DFT results

1. CsF4IO2 in P-1, no. 2: r²SCAN+rVV10 mass per unit volume 4.42 g cm⁻³, energy above the lowest-energy combination of other phases 97 meV per atom, cohesive energy 3.05 eV/atom
2. Be3Ru in P6_3/mmc, no. 194: r²SCAN mass per unit volume 5.75 g cm⁻³, cohesive energy 4.75 eV/atom, electronic DOS g(E_F) 0.27 per eV per atom
3. YBiCl6 in P-3: r²SCAN+rVV10 net magnetization 0.00 μB per atom
4. Ni5Rb2Se5 in I4/m, no. 87: r²SCAN (remark: the magnetic order is undecided) net magnetization 0.49 μB per atom
5. barium tungsten oxide (BaWO4) in I4_1/amd, no. 141: GGA-PBE theoretical energy band gap 4.54 eV
6. Ir4ScZn3 in Cmmm, no. 65: r²SCAN net magnetization 0.00 μB per atom
7. GePtU in Imm2, no. 44: GGA-PBEsol f-electron excitation energy to the unoccupied bands in the Hubbard-I approximation 3.0 eV
8. K8Li8Cd3S11 in I-4m2: r²SCAN+rVV10 theoretical minimum direct band gap 1.90 eV
9. Os2SeTe3 in R-3, no. 148: r²SCAN mass per unit volume 10.95 g cm⁻³, energy above the lowest-energy combination of other phases 78 meV per atom, cohesive energy 4.36 eV/atom, electronic DOS g(E_F) 0.04 per eV per atom
10. Al2Cl2MgTe2 in P3m1, no. 156: r²SCAN+rVV10 E_form -1.16 eV/atom
11. GaRbSe2 in C2/c, no. 15: r²SCAN mean atomic volume 30.3 Å³ per atom
12. magnesium wolframate (MgWO4) in C2, no. 5: GGA-PBE net magnetization 0.00 μB per atom
13. Cl6CuMnNa2 in P2_1/c, no. 14: r²SCAN+rVV10 mean atomic volume 20.7 Å³ per atom
14. Cs5MnO4 in P-1: r²SCAN mean atomic volume 26.9 Å³ per atom
15. AgBr2Cs in I-4m2, no. 119: r²SCAN+rVV10 mean atomic volume 33.8 Å³ per atom [expt.: AgBr2Cs (Cmcm): volume = 33.86 Å³/atom (diffraction)]
16. cesium metaniobate (CsNbO3) in C2/m, no. 12: r²SCAN bulk modulus B_0 65 GPa
17. LiLuMo2O8 in I-4m2, no. 119: r²SCANh net magnetization 0.00 μB per atom
18. Al3As4Ga in I-42m, no. 121: r²SCAN+rVV10 net magnetization 0.00 μB per atom
19. CaCo4La3O12 in Im-3, no. 204: PBE+U maximum atomic magnetic moment μ_max 1.80 Bohr magnetons, magnetization 0.35 T, abs((N_↑ − N_↓)/(N_↑ + N_↓)) at E_F 100 %, energy by which FM order is favored over the best competing order 5 meV per magnetic atom
20. CoLa2LiO6 in R-3, no. 148, double counting: following, kelvin: 600: PBEsol+DMFT at 600 K, paramagnetic DMFT band gap in the paramagnetic phase 0.4 eV, max. long-lived local moment m_z (DMFT, PM phase) 1.9 Bohr magnetons, maximum root-mean-square z component of the instantaneous local moment in DMFT 2.24 Bohr magnetons
21. spinel magnesium cobaltite: r²SCAN net magnetization 0.00 μB per atom
22. Ag2BaS4Sn in I222, no. 23: r²SCAN mass per unit volume 4.90 g cm⁻³, energy above the lowest-energy combination of other phases -44 meV per atom, cohesive energy 3.79 eV/atom [expt.: density = 5.003 g/cm³ (orthorhombic, single crystal, X-ray density)]
23. FeMoO6Te in P2_12_12, no. 18: r²SCAN+U maximum atomic magnetic moment μ_max 3.46 Bohr magnetons, magnetization 0.00 T, energy by which FM order is favored over the best competing order -8 meV per magnetic atom
24. FeKLiS2 in Cm, no. 8: r²SCAN maximum atomic magnetic moment μ_max 3.30 Bohr magnetons, magnetization 0.00 T, energy by which FM order is favored over the best competing order -43 meV per magnetic atom